Compound	Space group	System	Method	Remark	Calculated optical gap [eV]	experiment
trigonal antimony triiodide	-	after r2SCAN+rVV10 structural relaxation	G0W0 and the Wannier-Mott model, for the lowest exciton, which may be dark or indirect	with the binding by the Wannier–Mott model	2.83	band gap 2.2 eV
Ba$_{4}$B$_{11}$O$_{20}$F	Cmc2$_{1}$	with r2SCAN cell and atomic positions	G0W0 and the Bethe-Salpeter equation, for the lowest exciton, which may be dark or indirect	-	6.87	-
NaCl-type cesium fluoride	-	with r2SCAN cell and atomic positions	G0W0 and the Bethe-Salpeter equation, for the lowest exciton, which may be dark or indirect	estimated for the indirect exciton, with the direct one at 8.29 eV	7.90	band gap 9.8 eV (single crystal, direct)
Gd2CuO4	I4/mmm	on the r2SCAN+U structure	r²SCAN+U with independent particles and HSE06's gap, where absorption reaches 1 per μm	by direct transitions alone, 0.98 eV above the indirect gap	3.47	optical gap 1.36 eV
zinc-blende silver iodide	-	after r2SCAN+rVV10 structural relaxation	r²SCAN+rVV10 with independent particles and HSE06's gap, where absorption reaches 1 per μm	-	2.52	band gap 2.8 eV (zincblende)
TlSe-type thallium monosulfide	-	after r2SCAN+rVV10 structural relaxation	G0W0 and the Wannier-Mott model, for the lowest exciton, which may be dark or indirect	estimated for the indirect exciton, with the direct one at 1.79 eV, and with the binding by the Wannier–Mott model	1.30	band gap 0.9 eV
K2PdSe10	Pbam	on the r2SCAN+rVV10 structure	G0W0 and the Wannier-Mott model, for the lowest exciton, which may be dark or indirect	with the binding by the Wannier–Mott model	1.65	-
tetragonal thallium indium ditelluride	-	after r2SCAN+rVV10 structural relaxation	r²SCAN+rVV10 with independent particles and HSE06's gap, where absorption reaches 1 per μm	by direct transitions alone, 0.62 eV above the indirect gap	1.55	band gap 0.86 eV (indirect)
zirconium silicate	I4$_{1}$/amd	with r2SCAN cell and atomic positions	G0W0 and the Bethe-Salpeter equation, for the lowest exciton, which may be dark or indirect	estimated for the indirect exciton, with the direct one at 6.52 eV	6.23	band gap 6.5 eV (body-centred tetragonal, approximate)
NaCl-type strontium sulfide	-	after r2SCAN+rVV10 structural relaxation	r²SCAN+rVV10 with independent particles and G0W0's gap, where absorption reaches 1 per μm	by direct transitions alone, 0.53 eV above the indirect gap	4.91	band gap 4.3 eV (rock salt, indirect)
Pb$_{3}$(B$_{3}$O$_{7}$)(NO$_{3}$)	Pnma	with r2SCAN cell and atomic positions	G0W0 and the Bethe-Salpeter equation, for the lowest exciton, which may be dark or indirect	-	3.15	-
alpha-cobalt(II) iodide	-	at the r2SCAN+U+rVV10 geometry	r²SCAN+U+rVV10 with independent particles and HSE06's gap, where absorption reaches 1 per μm	-	2.92	-
CsSmCdSe$_{3}$	Cmcm	after r2SCAN+rVV10 structural relaxation	r²SCAN+rVV10 with independent particles and HSE06's gap, where absorption reaches 1 per μm	4f levels left out	3.14	band gap 2.45 eV (single crystal, (001) face)
Li$_{2}$CdGeS$_{4}$	Pmn2$_{1}$	with r2SCAN cell and atomic positions	r²SCAN with independent particles and HSE06's gap, where absorption reaches 1 per μm	-	3.55	band gap 3.15 eV
delta-Y2S3	P21/m	on the r2SCAN structure	G0W0 and the Wannier-Mott model, for the lowest exciton, which may be dark or indirect	with the binding by the Wannier–Mott model	2.77	band gap 2.58 eV (monoclinic)
2H-aluminum nitride	-	with r2SCAN cell and atomic positions	G0W0 and the Bethe-Salpeter equation, for the lowest exciton, which may be dark or indirect	-	6.14	band gap 6.2 eV (2H, 300 K)
vacancy-ordered double perovskite Cs2SnBr6	Fm-3m	on the r2SCAN+rVV10 structure	G0W0 and the Bethe-Salpeter equation, for the lowest exciton, which may be dark or indirect	-	2.96	-
LiSrAl3N4	P-1	on the r2SCAN structure	r²SCAN with independent particles and HSE06's gap, where absorption reaches 1 per μm	by direct transitions alone, 0.63 eV above the indirect gap	4.72	optical gap 4.7 eV
CaZn$_{2}$N$_{2}$	P-3m1	with r2SCAN cell and atomic positions	r²SCAN with independent particles and HSE06's gap, where absorption reaches 1 per μm	-	1.93	band gap 1.98 eV (trigonal, isostructural to CaMg2N2, ceramic, 10 K, photoluminescence)
RbInS$_{2}$	C2/c	after r2SCAN+rVV10 structural relaxation	r²SCAN+rVV10 with independent particles and HSE06's gap, where absorption reaches 1 per μm	-	3.31	-
hexaindium heptasulfide	P2$_{1}$/m	with r2SCAN cell and atomic positions	G0W0 and the Wannier-Mott model, for the lowest exciton, which may be dark or indirect	with the binding by the Wannier–Mott model	1.03	band gap 0.75 eV (intrinsic dark conductivity)
alpha-tellurium dioxide	P4$_{1}$2$_{1}$2	with r2SCAN cell and atomic positions	r²SCAN with independent particles and HSE06's gap, where absorption reaches 1 per μm	by direct transitions alone, 0.06 eV above the indirect gap	4.21	optical gap 3.5 eV
sodium trihydrogen selenite	P2$_{1}$/c	with r2SCAN cell and atomic positions	G0W0 and the Bethe-Salpeter equation, for the lowest exciton, which may be dark or indirect	estimated for the indirect exciton, with the direct one at 5.72 eV	5.57	optical gap 4.95 eV (α, single crystal, 293 K, optical absorption edge)
KInS$_{2}$	C2/c	after r2SCAN+rVV10 structural relaxation	r²SCAN+rVV10 with independent particles and HSE06's gap, where absorption reaches 1 per μm	-	3.27	-
lead sesquioxide	P2$_{1}$/c	with r2SCAN cell and atomic positions	G0W0 and the Bethe-Salpeter equation, for the lowest exciton, which may be dark or indirect	estimated for the indirect exciton, with the direct one at 2.07 eV	1.97	-
NaSmP$_{2}$S$_{6}$	P2$_{1}$/c	with r2SCAN cell and atomic positions	G0W0 and the Bethe-Salpeter equation, for the lowest exciton, which may be dark or indirect	estimated for the indirect exciton, with the direct one at 4.00 eV; 4f levels left out	3.93	-
B1 strontium oxide	-	with r2SCAN cell and atomic positions	r²SCAN with independent particles and HSE06's gap, where absorption reaches 1 per μm	by direct transitions alone, 0.10 eV above the indirect gap	4.89	band gap 6.0 eV (NaCl type, approximate)
samarium scandate	Pnma	with r2SCAN cell and atomic positions	r²SCAN with independent particles and HSE06's gap, where absorption reaches 1 per μm	4f levels left out	6.32	SmScO3 (Pnma): band gap 5.55 eV (film, ellipsometry)
monoclinic ZnB12O14(OH)10	P21/c	r2SCAN+rVV10 optimized structure	G0W0 and the Bethe-Salpeter equation, for the lowest exciton, which may be dark or indirect	-	8.18	-
thorium oxyselenide	P4/nmm	with r2SCAN cell and atomic positions	r²SCAN with independent particles and HSE06's gap, where absorption reaches 1 per μm	-	2.70	band gap 1.65 eV (single crystal, single-crystal optical absorption)
lithium iodate	P6$_{3}$	with r2SCAN cell and atomic positions	r²SCAN with spin-orbit coupling, by independent particles and with the shift to HSE06's gap, where absorption reaches 1 per μm	-	5.20	band gap 4.43 eV (experimental indirect gap at room temperature)
neodymium(III) telluride	Pnma	after r2SCAN+rVV10 structural relaxation	G0W0 and the Wannier-Mott model, for the lowest exciton, which may be dark or indirect	with the binding by the Wannier–Mott model; 4f levels left out	0.69	Nd2Te3 (phase not stated): band gap 0.8 eV